DFT results

| compound | symmetry | case | theory | remark | mean electron effective mass [m_e] | measured |
|---|---|---|---|---|---|---|
| Mg3NCl3 | Pm-3m | - | GGA-PBE | - | 0.25 | - |
| InAl5As6 | Pmm2 | - | vdW-DF-C09 | doubtful | 0.36 | - |
| monoclinic AgSbS2 | C2/c | uniaxial [001] strain of +1.5%, laterally clamped | r²SCAN | - | 0.64 | - |
| RbBiO2 | R-3m | - | LDA | - | 0.33 | - |
| GaN | - | biaxial ε∥ = -1.5%, (0001) plane | PBE+D3(BJ) | - | 0.17 | unstrained GaN (P63mc): electron mass 0.22 m_e (300 K, experimental literature value) |
| matlockite-type SrFCl | P4/nmm | +1.5% uniaxial strain along [100] | GGA-PBEsol | - | 0.55 | - |
| Ge2ZrTiO8 | P2 | biaxial ε∥ = -0.75%, (001) plane | r²SCAN | - | 1.69 | - |
| SrO | Fm-3m | with the lattice vectors of BaO | LDA | - | 0.31 | unstrained SrO (phase not stated): electron mass 0.54 m_e (600 to 700 K, Hall mobility) |
| Al2SbAs | P-4m2 | - | GGA-PBE | - | 0.11 | - |
| InGaZnO4 | R3m | +1.5% biaxial strain in the (0001) plane | r²SCAN | - | 0.22 | unstrained InGaZnO4 (R-3m): electron mass 0.2 m_e (Seebeck coefficient against carrier density) |
| HfSnS3Se | P3m1 | +1.2% [1-100] uniaxial strain | r2SCAN+rVV10 | doubtful | 0.46 | - |
| AlB7N8 | Cm | 4 GPa | PBE+D3(BJ) | - | 1.70 | - |